Calculations on PbHgS2 (space group P3m1) with PBEsol yield a calculated smallest valence-to-conduction band gap at the same k-point of 0.898 eV.
Calculations on Ge2Mg4NiPd (space group P-6m2) with PET-OMat-S (machine-learned potential) yield an elastic tensor component C44 of 43.60 GPa, a Poisson's ratio (Voigt–Reuss–Hill average) of 0.249, a polycrystalline longitudinal sound velocity of 5.287 km s⁻¹, an aggregate shear-wave velocity VS of 3.058 km s⁻¹ and a Debye temperature ΘD from the average sound velocity of 389.6 K.
With PBEsol, we obtain for NaYbF3 (space group Pm-3m) (remark: doubtful: two programs disagree under PBEsol) a formation energy of -3.5 eV/atom.
Calculations on CoMn2NbO6 (space group P1) with PBEsol yield a formation energy of -1.7 eV/atom.
Calculations on W2HfS5Te (space group Cm) with vdW-DF2 yield a calculated band gap of 0.2 eV.
With SevenNet-l3i5 (machine-learned potential), we obtain for Au2TiZn (space group P4/mmm) an arithmetic mean of the Voigt and Reuss shear moduli of 6.61 GPa, an E_Hill of 19.41 GPa, an elastic tensor component C11 of 116.1 GPa, an elastic tensor component C12 of 110.0 GPa, an elastic tensor component C13 of 92.23 GPa and an elastic tensor component C33 of 108.8 GPa.
With r²SCAN+D3(BJ), we obtain for Se2Ti (space group R-3m) an atomic volume of 24 Å3/atom. When Se2Ti (P-3m1) is measured, the volume is 21.60 Å³/atom (diffraction).
With LDA, we obtain for Co3Pd5 (space group P4/mmm) (remark: without LO-TO splitting) a highest Γ-point phonon frequency of 260 1/cm.
Calculations on Co3Ni (space group P-6m2) (+0.5% biaxial strain in the (0001) plane) with PBEsol+DMFT yield a largest long-lived d-shell local moment in the paramagnetic state of 0.786 Bohr magnetons, a largest instantaneous d-shell magnetic moment of 1.617 Bohr magnetons and a m*/m_band of 2.143.
With r²SCAN0, we obtain for O5Ta2 (space group Pbam) a calculated smallest valence-to-conduction band gap at the same k-point of 5.566 eV. When O5Ta2 (Amm2) is measured, the band gap is 4.0 eV (powder, diffuse reflectance).
Calculations on C4MoSi2Ta (space group P3m1) with r2SCAN yield a formation energy of 0.1 eV/atom.
Calculations on Ca4PdS6 (space group R-3c) with SevenNet-l3i5+D3(BJ) (machine-learned potential) yield a bulk elastic modulus of 58 GPa.
Calculations on AuBi2CuSr4 (space group P4/mmm) with PBEsol yield an arithmetic mean of the Voigt and Reuss shear moduli of 22.41 GPa, an E_Hill of 56.28 GPa, an elastic tensor component C11 of 67.46 GPa, an elastic tensor component C12 of 29.08 GPa, an elastic tensor component C13 of 19.20 GPa and an elastic tensor component C33 of 75.47 GPa.
With PET-OMAD-S (machine-learned potential), we obtain for In2Al3N3P2 (space group R3m) (+1.5% uniaxial strain along [0001]) a strain energy of 2.292 meV per atom and a uniaxial stress (+ tensile, − compressive) of 3.040 GPa.
Calculations on FeMnO3 (space group P21/m) (at 12 GPa) with r2SCAN yield an atomic volume of 9 Å3/atom.
With N12, we obtain for Sr2AuP (space group R3m) (remark: doubtful) a static relative permittivity of 15.
Calculations on Ga6SSe5 (space group P3m1) with HSE06+D3(BJ) yield a calculated smallest valence-to-conduction band gap at the same k-point of 1.894 eV.
With optB86b-vdW, we obtain for Co2Cr (space group Cmcm) (+2% biaxial strain in the (001) plane) a mean density of states in a window of roughly ±0.2 eV centred on EF of 1.176 states/eV per atom.
With MS1, we obtain for Ag4RuSc5 (space group P4/mmm) a mean density of states in a window of roughly ±0.2 eV centred on EF of 0.661 states/eV per atom.
With PBEsol, we obtain for Ti8Pt (space group I4/mmm) (remark: without LO-TO splitting) a highest Γ-point phonon frequency of 274 1/cm.
With PBEsol, we obtain for CsLaO6Sn2 (space group P4/mmm) (-1% uniaxial strain along [001]) a strain energy of 1.224 meV per atom and a uniaxial stress (+ tensile, − compressive) of -2.655 GPa.
Calculations on Sr2UNiO6 (space group Fm-3m) with PBEsol+SOC yield a magnetic moment per atom of 0.2 μB/atom.
With MS2, we obtain for AuGeInSe4 (space group I-4) (on the lattice of AgInGeSe4) (remark: doubtful) a directionally averaged hole effective mass (harmonic mean) of 0.444 m₀.
Calculations on VSi2C3 (space group Cm) with SevenNet-l3i5 (machine-learned potential) yield an atomic volume of 11 Å3/atom.